Calculations on WIn (Pm-3m) with DFT-LDA yield an atomic volume of 17 A^3/atom.
With DFT (PBE), we obtain for Nb2Ag2N3F3 (C2) an atomic volume of 14 A^3/atom.
Calculations on InSc2YN4 (C2/m) with DFT (PBEsol) yield an atomic volume of 12 A^3/atom.
Calculations on In2BrI (Amm2) with DFT-LDA yield an atomic volume of 31 A^3/atom.
With DFT (PBE), we obtain for ZrHf2GeSi2N8 (C2) an atomic volume of 12 A^3/atom.
With MACE-MPA-0+D3(BJ) (machine-learned potential), we obtain for Al2GaPSbAs (P1) an atomic volume of 23 A^3/atom.
Calculations on TiZrPb2O6 (P4mm) with r2SCAN meta-GGA yield an atomic volume of 14 A^3/atom.
Calculations on HfCs2F6 (P-3m1) with DFT (PBE) yield an atomic volume of 21 A^3/atom. In the lab, it shows a volume of 19.65 Å³/atom (diffraction).
With WC, we obtain for Te (Pm-3m) an atomic volume of 31 A^3/atom. In the lab, Te (P3221) shows a volume of 33.77 Å³/atom (diffraction).
Calculations on ZnMnS2 (P3m1) with DFT (PBEsol) (remark: not the ground state) yield an atomic volume of 20 A^3/atom.
With DFT (PBEsol), we obtain for Pb2CGe (R3m) an atomic volume of 25 A^3/atom.
With PBE+D3(BJ), we obtain for In6Te3Se2S (Cm) an atomic volume of 28 A^3/atom.
With DFT (PBEsol), we obtain for Al2GaSb3 (P3m1) an atomic volume of 29 A^3/atom.
With SevenNet-l3i5 (machine-learned potential), we obtain for Al2Ga5InP8 (I-4) an atomic volume of 21 A^3/atom.
Calculations on Zr3C2N (P6322) with DFT (PBEsol) yield an atomic volume of 12 A^3/atom.
With r2SCAN meta-GGA, we obtain for In2Ag9Au (Cmmm) an atomic volume of 18 A^3/atom.
Calculations on InP3O9 (Cc) with DFT-LDA yield an atomic volume of 13 A^3/atom. Measurements on InP3O9 (Cc) find a volume of 13.12 Å³/atom (diffraction).
Calculations on BiTaO2Se2 (Pm) with DFT (PBEsol) yield an atomic volume of 21 A^3/atom.
Calculations on SnGeSi2O8 (P1) with MACE-MPA-0+D3(BJ) (machine-learned potential) yield an atomic volume of 16 A^3/atom.
Calculations on VNb2TaO8 (C222) with SevenNet-0 (machine-learned potential) (remark: doubtful: it relaxed to a cell whose proportions differ from the given one's by over 8%) yield an atomic volume of 13 A^3/atom.
With DFT (PBEsol), we obtain for rock-salt KF an atomic volume of 19 A^3/atom. Experimentally, it has a volume of 19.11 Å³/atom (diffraction).
Calculations on spinel Sc2FeS4 with DFT (PBE) yield an atomic volume of 21 A^3/atom. Measurements on Sc2FeS4 (Fd-3m) find a volume of 20.68 Å³/atom (diffraction).
With DFT (PBEsol), we obtain for SnMg4SiO8 (F-43m) an atomic volume of 10 A^3/atom.
With DFT (PBE), we obtain for ordered KBa1.5Sr1.5 (R3m) an atomic volume of 63 A^3/atom.
With DFT (PBE), we obtain for Sn2In (P21) an atomic volume of 28 A^3/atom.
Calculations on otavite (CdCO3) (R-3c) with DFT (PBEsol) yield an atomic volume of 11 A^3/atom. In the lab, it shows a volume of 11.39 Å³/atom (diffraction).
With MACE-MPA-0+D3(BJ) (machine-learned potential), we obtain for Pt3Mg2O8 (R-3m) an atomic volume of 12 A^3/atom.
With DFT (PBEsol), we obtain for InAlGa2AsSb3 (Cm) an atomic volume of 29 A^3/atom.
Calculations on alpha-cristobalite SiO2 with non-SCC DFTB (tight binding) yield an atomic volume of 14 A^3/atom. As measured, it has a volume of 14.40 Å³/atom (338 K, diffraction).
With MACE-MPA-0 (machine-learned potential), we obtain for NbTaNa2O6 (R3) an atomic volume of 12 A^3/atom.
With DFT (PBEsol), we obtain for In2Fe9GeC3 (P-3m1) an atomic volume of 11 A^3/atom.
With DFT (PBE), we obtain for Mg2PBr (P-6m2) an atomic volume of 25 A^3/atom.